When trigonal CaMgBiI (space group P-3m1) is calculated with HSE06, the calculated lowest direct bandgap is 2.14 eV.
When Ba3Er4O9 (space group P3) is calculated with HSE06 (remark: 4f levels left out), the calculated lowest direct bandgap is 4.92 eV.
When Na3AlF6 (space group Fm-3m) is calculated with HSE06, the calculated lowest direct bandgap is 8.33 eV.
When double perovskite Ca2FeWO6 (space group P21/c) is calculated with r2SCAN+U, the calculated lowest direct bandgap is 1.88 eV.
When orthorhombic CsCu3TiSe4 (space group Ama2) is calculated with PBE, the calculated lowest direct bandgap is 1.38 eV.
We ran r2SCAN+U on Li4Mo3O8 (space group R3m) and found that its calculated lowest direct bandgap is 2.20 eV.
When tetragonal CsInBr4 (space group P4/n) is calculated with HSE06, the calculated lowest direct bandgap is 4.03 eV.
We ran HSE06 on rhombohedral K2BaGe4 (space group R3m) and found that its calculated lowest direct bandgap is 1.67 eV.
We ran r2SCAN on hexagonal BPO4 (boron phosphate) (space group P61) and found that its calculated lowest direct bandgap is 7.64 eV.
When stannite-type Cu2HgGeTe4 is calculated with HSE06, the calculated lowest direct bandgap is 0.42 eV.
We ran r2SCAN+U on RbCoF5 (space group P4/m) and found that its calculated lowest direct bandgap is 1.47 eV.
We ran HSE06 on tetragonal Na4Li(CN)(CN2)2 (space group I4mm) and found that its calculated lowest direct bandgap is 4.85 eV.
We ran HSE06 on hexagonal Mg3(BO3)F3 (space group P63/m) and found that its calculated lowest direct bandgap is 7.66 eV.
When monoclinic Li4Pb2O3Cl2 (space group C2/m) is calculated with HSE06, the calculated lowest direct bandgap is 3.62 eV, the volumetric mass density is 4.81 g/cm3 and the decomposition energy ΔE_d (compound minus competing phases) is 62 meV per atom.
We ran r2SCAN on orthorhombic PbCu2O3 (space group Cmme) and found that its calculated lowest direct bandgap is 1.18 eV.
We ran HSE06 on tetragonal NaCuSe (space group P4/nmm) and found that its calculated lowest direct bandgap is 1.27 eV.
We ran HSE06 on Ca3BiS3I3 (space group R-3m) and found that its calculated lowest direct bandgap is 1.46 eV.
When tetragonal CuAl2PN4 (space group P-42m) is calculated with HSEsol, the calculated lowest direct bandgap is 3.12 eV and the volumetric mass density is 4.37 g/cm3.
When trigonal LiScZr2S6 (space group P-31m) is calculated with HSE06, the calculated lowest direct bandgap is 2.57 eV.
When tetragonal SrCdSiS4 (space group I-4) is calculated with HSE06, the calculated lowest direct bandgap is 3.41 eV.
We ran HSE06 on LuScO3 (space group Ibca) and found that its calculated lowest direct bandgap is 5.66 eV, its volumetric mass density is 6.88 g/cm3 and its decomposition energy ΔE_d (compound minus competing phases) is 19 meV per atom.
In the lab, Hg3Te2Br2 (I213) shows a band gap of 2.7 eV (cubic). We ran HSE06 on cubic Hg3Te2Br2 (space group I213) and found that its calculated lowest direct bandgap is 2.75 eV.
We ran HSEsol on Cs2CuH3 (space group P63/mmc) and found that its calculated lowest direct bandgap is 3.15 eV, its volumetric mass density is 3.82 g/cm3 and its decomposition energy ΔE_d (compound minus competing phases) is 41 meV per atom.
When hexagonal Sc3C2Cl (space group P63/mmc) is calculated with HSE06, the calculated lowest direct bandgap is 1.29 eV.
We ran HSE06 on cubic Ru2SiS4 (space group Fd-3m) and found that its calculated lowest direct bandgap is 0.89 eV.
When KLuHf2O6 (space group Pmn21) is calculated with PBE, the calculated lowest direct bandgap is 4.63 eV.
Measurements on SrIBr (Pnma) find an optical gap of 5.7 eV (78 K). We ran vdW-DF3-opt2 on orthorhombic SrIBr (strontium bromide iodide) (space group Pnma) and found that its calculated lowest direct bandgap is 3.71 eV.
We ran HSE06 on orthorhombic NOI (nitrosyl iodide) (space group Pnma) and found that its calculated lowest direct bandgap is 1.99 eV.
When monoclinic Pb2HgO2Cl2 (space group C2/m) is calculated with HSE06+D3, the calculated lowest direct bandgap is 3.29 eV, the volumetric mass density is 8.06 g/cm3 and the decomposition energy ΔE_d (compound minus competing phases) is -52 meV per atom.
When orthorhombic CuSiB6 (space group Pbcn) is calculated with HSEsol, the calculated lowest direct bandgap is 1.95 eV, the volumetric mass density is 3.72 g/cm3 and the decomposition energy ΔE_d (compound minus competing phases) is 36 meV per atom.
When triclinic CaI2O8 (space group P-1) is calculated with HSE06, the calculated lowest direct bandgap is 3.14 eV.
We ran HSE06 on orthorhombic BrF (bromine monofluoride) (space group Cmc21) and found that its calculated lowest direct bandgap is 2.76 eV.